Calculated properties

Within LDA, HgZrF6 (space group R-3) is found to have a computed band gap of 3.70 eV.

NbMo3 (space group Fm-3m) was studied in HSE06, where its computed band gap equals 0.00 eV.

Within HSE06, In2B4N3P3 (space group C222) is found to have a computed band gap of 0.00 eV.

NbNi2Si2 (space group Fmmm) was studied in HSE06, where its computed band gap equals 0.00 eV.

Within HSE06, K3YV2O8 (space group P-3m1) is found to have a computed band gap of 5.10 eV.

Within mBEEF, VPd2 (space group Immm) (-0.8% uniaxial strain along [001]) is found to have a computed band gap of 0.00 eV.

Within r2SCAN+D3(BJ), Li2Ga2Se3Te (space group C2) (+1% biaxial strain in the (010) plane) is found to have a computed band gap of 2.47 eV.

MgZn2O3 (space group I4/mmm) (at 1.5 GPa) was studied in DD-RSH-CAM, where its computed band gap equals 4.80 eV. Measurements on MgZn2O3 (alloy, P63mc) find a band gap of 3.99 eV (film, optical transmission).

rutile niobium(IV) oxide was studied in HISS, where its computed band gap equals 0.00 eV. Measurements on NbO2 (I41/a) find a band gap of 0.88 eV.

Within TM, L12 MnNi3 (space group Pm-3m) is found to have a computed band gap of 0.00 eV. Experimentally, it has a band gap of 0 eV (ordered fcc, metallic, no gap).

Within HISS, cadmium carbodiimide (space group R-3m) (+0.75% uniaxial strain along [11-20]) is found to have a computed band gap of 4.24 eV.

Within r2SCAN, LuAuF6 (space group R-3) (remark: doubtful: it relaxed to a cell whose proportions differ from the given one's by over 8%) is found to have a computed band gap of 0.00 eV.

KGaGeBrCl5 (space group P1) was studied in HSE06, where its computed band gap equals 3.75 eV.

tetragonal BaO2 (space group I4/mmm) was studied in HSE06, where its computed band gap equals 3.80 eV.

Within HSE06, SrPb2Bi (space group P4/mmm) (-0.8% biaxial strain in the (110) plane) is found to have a computed band gap of 0.00 eV.

Within HSE06, wurtzite magnesium selenide (-0.75% biaxial strain in the (11-20) plane) is found to have a computed band gap of 3.65 eV. When unstrained MgSe (zincblende, F-43m) is measured, the band gap is 4.0 eV.

aluminium nitride (space group P42/mnm) (+1.5% uniaxial strain along [110]) was studied in DD-RSH-CAM, where its computed band gap equals 5.94 eV. In the lab, unstrained AlN (phase not stated) shows a band gap of 6.2 eV (extrapolated to 0 K, Varshni fit).

Within HSE03, CaInGe (space group C2/m) (on the lattice of SrInGe) is found to have a computed band gap of 0.00 eV.

Within HISS+SOC, NiAs-type MgTe (space group P63/mmc) (+3% biaxial strain in the (11-20) plane, other dimensions held) is found to have a computed band gap of 1.53 eV. Measurements on unstrained MgTe (phase not stated) find a band gap of 3.49 eV.

ZrPd2Al (space group Fm-3m) (on the lattice of ZrPd2In) was studied in HSE12, where its computed band gap equals 0.00 eV. In the lab, unstrained ZrPd2Al (Heusler, Fm-3m) shows a band gap of 0 eV (a metal, no gap).

Within HISS, Sr2Bi2O7 (space group Imma) is found to have a computed band gap of 2.68 eV.

Within HSE06, CsKPdH2 (space group I4mm) (on the lattice of RbKPdH2) is found to have a computed band gap of 1.85 eV.

In5P3AsSb (space group Cm) was studied in HSE06, where its computed band gap equals 0.59 eV.

Within HISS, PtSiP2 (space group P-4m2) is found to have a computed band gap of 0.00 eV.